Computed values

Calculations on ferroelectric orthorhombic HfO2 with HSE06@PBE yield a calculated direct gap Eg,dir of 6.572 eV. In the lab, HfO2 (monoclinic, P21/c) shows a smallest direct gap of 5.61 eV (powder, 300 K, diffuse reflectance).